Task: estimate the r2SCAN+D3(BJ) result for C10H8N2 (P21/c) (+1% uniaxial strain along [001]).
Answer: atomic volume 10.2 A^3/atom
In experiments on unstrained C10H8N2 (P21/c), the volume is 10.67 Å³/atom (100 K, diffraction).

Task: estimate the DFT-LDA result for Heusler-type Mn3Si.
Answer: atomic volume 10.4 A^3/atom
When it is measured, the volume is 11.71 Å³/atom (diffraction).

Q: What does DFT (PBEsol) give for intermetallic Ni7Ir (P4/mmm, No. 123)?
A: The atomic volume is 11.0 A^3/atom.

Q: What does DFT (PBEsol) give for the barium titanium ruthenium oxide Ba4TiRu3O12 (R-3m, No. 166) (at p = 7.5 GPa) (remark: doubtful)?
A: The atomic volume is 12.5 A^3/atom.

Q: What does DFT (r2SCAN) give for ordered PbS0.4Se0.2Te0.4 (I4mm, No. 107) (at p = 1 GPa)?
A: The atomic volume is 30.4 A^3/atom.

Q: What does DFT (PBEsol) give for the palladium thallium selenide PdTlSe (C2/m, No. 12) (remark: doubtful: it relaxed to a cell whose proportions differ from the given one's by over 8%)?
A: The atomic volume is 23.5 A^3/atom.

Q: What does EAM (force field) give for intermetallic TiWAl10 (P312, No. 149) (+0.5% equibiaxial strain in (0001))?
A: The atomic volume is 17.1 A^3/atom.

Q: What does MEAM (force field) give for intermetallic Ti3Co7 (C2/m, No. 12) (at p = 2.5 GPa)?
A: The atomic volume is 11.7 A^3/atom.

Task: estimate the optPBE-vdW result for the barium indium phosphide BaInP (P6_3/mmc, No. 194).
Answer: atomic volume 30.8 A^3/atom

Q: What does hybrid DFT (HSE06) give for intermetallic IrCoRhAl4 (Amm2, No. 38) (-2% equibiaxial strain in (001))?
A: The atomic volume is 13.6 A^3/atom.

Q: What does SCAN give for intermetallic TaMo3 (Fm-3m, No. 225)?
A: The atomic volume is 15.9 A^3/atom.

Task: estimate the rev-vdW-DF2 result for SnTa2S2Se4 (P3m1).
Answer: atomic volume 23.0 A^3/atom

Task: estimate the hybrid DFT (HSE06) result for KBiSSe (R3m, No. 160) (ordered, space group R3m, 50% unlike pairs).
Answer: atomic volume 28.9 A^3/atom

Task: estimate the rev-vdW-DF2 result for the hafnium titanium tin sulfide Hf2Ti2SnS10 (C2/m, No. 12) (at p = 6 GPa).
Answer: atomic volume 18.7 A^3/atom

Q: What does MACE-MPA-0 (machine-learned potential) give for ordered Ta0.25Nb0.75Co2Al (Pm-3m, No. 221)?
A: The atomic volume is 13.0 A^3/atom.

Q: What does DFT (PBEsol) give for intermetallic Ca2NiLi3Ga4 (P-4m2, No. 115)?
A: The atomic volume is 18.3 A^3/atom.

Q: What does DFT (PBEsol) give for InNi4 (Immm) (no spin)?
A: The atomic volume is 12.1 A^3/atom.

Q: What does hybrid DFT (HSE06) give for CrPt12Zn3 (P4/mmm) (-1.5% biaxial strain in the (001) plane)?
A: The atomic volume is 14.5 A^3/atom.

Q: What does DFT (PBEsol) give for Au3Zn8 (C2/m)?
A: The atomic volume is 14.6 A^3/atom.

Task: estimate the r2SCAN+D3(BJ) result for ZnGeH6 (R-3, No. 148).
Answer: atomic volume 10.0 A^3/atom

Q: What does MS1 give for intermetallic Mg4LaIn3 (P4/mmm, No. 123)?
A: The atomic volume is 26.3 A^3/atom.

Task: estimate the MACE-MPA-0 (machine-learned potential) result for the manganese lanthanum carbide MnLa2C2 (I4/mmm, No. 139).
Answer: atomic volume 19.9 A^3/atom

Q: What does DFT (PBEsol) give for ordered Mg0.25Cd0.25Zn0.25Hg0.25Te (Pmm2, No. 25)?
A: The atomic volume is 32.5 A^3/atom.

Task: estimate the MACE-MPA-0 (machine-learned potential) result for the palladium copper boride Pd6Cu2B (Fm-3m, No. 225) (+2% equibiaxial strain in (001)).
Answer: atomic volume 14.3 A^3/atom